Compound & Symmetry & Case & Functional & Remark & Result & experimental value \\
\hline
CeMn3O12Rh4 & Im-3, cubic & - & r2SCAN+U & - & volume 10.7 Å³/atom & - \\
Li4FeO5 & P-1 & - & r2SCAN+U & - & formation energy -1.70 eV/atom & - \\
tetragonal Zr$_{2}$AgH$_{2}$ & I4/mmm & - & r2SCAN+D3 & - & formation energy -0.36 eV/atom & - \\
cubic ScNbOs$_{2}$ & Fm$\bar{3}$m & - & r2SCAN meta-GGA & - & formation energy -0.52 eV/atom & - \\
monoclinic CrVF$_{5}$ & C2/c & - & a test of r2SCAN+U's magnetic order (no splitting calculated) & - & mean altermagnetic splitting in HSE06 0.000 eV & - \\
tetragonal GeVO$_{4}$ & I4$_{1}$md & - & r2SCAN meta-GGA & - & density 5.44 g/cm³; energy above competing phases 2 meV/atom; cohesive energy 5.54 eV/atom & - \\
Si2N3H3F2 & Fdd2 & - & r2SCAN meta-GGA & - & net magnetic moment 0.00 μB/atom & - \\
trigonal CsInSn$_{2}$S$_{6}$ & P$\bar{3}$1m & - & HSE06 hybrid DFT & - & theoretical least direct gap 2.77 eV & - \\
LiIO3 & P63 & - & HSE06 hybrid DFT & - & theoretical band gap 5.25 eV & band gap 4.37 eV (room-temperature experimental gap) \\
orthorhombic CdCr$_{2}$Se$_{3}$S & Imm2 & - & r2SCAN meta-GGA & - & net moment per magnetic atom with spins free to turn 3.00 μB & - \\
orthorhombic Cs$_{2}$SrPbSn$_{3}$ & Pmn2$_{1}$ & - & HSE06 hybrid DFT & - & theoretical band gap 0.95 eV & - \\
tetragonal TlCu$_{2}$Se$_{2}$ & I4/mmm & - & HSEsol & - & volume 20.2 Å³/atom & - \\
tetragonal UPS & P4/nmm & - & r2SCAN, harmonic & - & lowest optical phonon at Γ (negative if imaginary) by r2SCAN 50 cm⁻¹; highest phonon at Γ without the LO shift by r2SCAN 331 cm⁻¹; lowest phonon among the waves that double the cell (negative if imaginary) by r2SCAN -139 cm⁻¹; most imaginary phonon (negative, or 0 if there is none) by r2SCAN -139 cm⁻¹; top of the phonon spectrum by r2SCAN 331 cm⁻¹ & - \\
TiCr2 & I4/mmm & - & r2SCAN meta-GGA & - & density 5.92 g/cm³; energy above competing phases 73 meV/atom; cohesive energy 3.81 eV/atom; states at Fermi level 0.70 per eV per atom & - \\
tetragonal Cs$_{3}$Au$_{2}$Sn$_{2}$ & P$\bar{4}$2m & - & DFT (PBE) & - & theoretical band gap 1.17 eV & - \\
trigonal LiSbF$_{6}$ & P312 & - & DFT (PBE) & - & volume 13.4 Å³/atom & - \\
orthorhombic Pb$_{2}$GeSiO$_{6}$ & Pmn2$_{1}$ & - & HSE06 hybrid DFT & - & theoretical least direct gap 4.53 eV & - \\
rucklidgeite (PbBi$_{2}$Te$_{4}$) & - & - & r2SCAN+rVV10 & - & density 7.78 g/cm³; energy above competing phases -2 meV/atom; cohesive energy 2.94 eV/atom & density 7.93 g/cm³ (trigonal, X-ray density) \\
monoclinic FeZrO$_{3}$F$_{2}$ & C2/c & double counting: following, kelvin: 600 & PBEsol+DMFT at 600 K, paramagnetic & - & gap of the paramagnet by DMFT 1.8 eV; paramagnet's largest lasting local moment along one axis by DMFT 3.8 μB; largest instantaneous local moment along one axis by DMFT 3.95 μB & - \\
TmAgH & P4/mmm & - & r2SCAN meta-GGA & 4f moments left out & largest atomic moment 0.10 μB; magnetisation 0.09 T; size of the spin polarisation at Fermi level 30 %; lead of parallel spins over the best other order 14.8 meV per magnetic atom & - \\
orthorhombic FeGa$_{2}$ & Fmmm & - & r2SCAN meta-GGA & - & largest atomic moment 2.46 μB; magnetisation 0.00 T; size of the spin polarisation at Fermi level 0.0 %; lead of parallel spins over the best other order -55.1 meV per magnetic atom & - \\
rhombohedral MgCoSe$_{2}$ & R3m & - & r2SCAN+rVV10 & - & largest atomic moment 2.37 μB; magnetisation 0.00 T; lead of parallel spins over the best other order -82 meV per magnetic atom & - \\
tetragonal YCu$_{2}$Si$_{2}$ & I4/mmm & - & r2SCAN meta-GGA & - & density 5.80 g/cm³; energy above competing phases -100 meV/atom; cohesive energy 4.88 eV/atom; states at Fermi level 0.23 per eV per atom & - \\
hexagonal RbLaEuF$_{6}$ & P$\bar{6}$ & - & r2SCAN+U, with Eu²⁺ and U = 5 eV & - & position of the lowest empty 4f level by r2SCAN+U 15.4 eV; position of the highest filled 4f level by r2SCAN+U 4.3 eV & - \\